DFT results

Calculations on Li2Mo2O11Se2 (Pmn21) (single point on the r2SCAN geometry) with DFT-HSE06 yield a computed band gap E_g of 3.69 eV.
With DFT-HSE06, we obtain for beta-MgMoO4 (C2/m) a computed band gap E_g of 5.39 eV. Measurements on it find an optical gap of 4.97 eV (the energy at which the edge's Urbach tails converge, from 100 to 500 K, by optical absorption, on a single crystal).
Calculations on La10OSe14 (I41/acd) (lattice parameters and atomic positions from r2SCAN+rVV10) with PBE0 yield a computed band gap E_g of 2.96 eV.
Calculations on NaAsS2 (P21/c) (on the r2SCAN structure) with G0W0@HSE06 yield a computed band gap E_g of 2.74 eV. In the lab, NaAsS2 (P21/c) shows a band gap of 2.23 eV.
With r2SCANh, we obtain for olivine lithium magnesium phosphate a computed band gap E_g of 7.47 eV.
Calculations on K2PdSe10 (Pbam) (on the r2SCAN+rVV10 structure) with r2SCAN0 yield a computed band gap E_g of 2.42 eV.
Calculations on barium zinc tungstate (Ba2ZnWO6) (Fm-3m) with DFT-HSE06 yield a computed band gap E_g of 4.59 eV.
Calculations on rock-salt rubidium hydride (Fm-3m) with r2SCANh yield a computed band gap E_g of 3.92 eV. As measured, it has a band gap of 4.91 eV (powder, optical transmission).
Calculations on V4Ba3O13 (C2/c) with HSE06+D3 yield a computed band gap E_g of 4.74 eV.
With G0W0@r2SCAN, we obtain for LiGaO2 (Pna21) (on the r2SCAN structure) a computed band gap E_g of 6.20 eV. Experiment gives it a band gap of 5.6 eV (powder, optical band gap).
With LAK, we obtain for Hg3AsS4Cl (P63mc) a computed band gap E_g of 1.70 eV. Experiment gives Hg3AsS4Cl (P63mc) a band gap of 2.41 eV (optical absorption).
Calculations on chromium(III) oxychloride (CrOCl) (Pmmn) with r2SCAN0 yield a computed band gap E_g of 4.83 eV. When it is measured, the band gap is 2.8 eV.
With revPBE, we obtain for iron phosphorus trisulfide (FePS3) (C2/m) a computed band gap E_g of 0.72 eV.
With HSE06+D3, we obtain for copper aluminate spinel a computed band gap E_g of 2.84 eV.
Calculations on alpha-BeCl2 (Ibam) with vdW-DF2 yield a computed band gap E_g of 6.14 eV.
With r2SCANh, we obtain for hardystonite (ZnCa2Si2O7) a computed band gap E_g of 5.66 eV.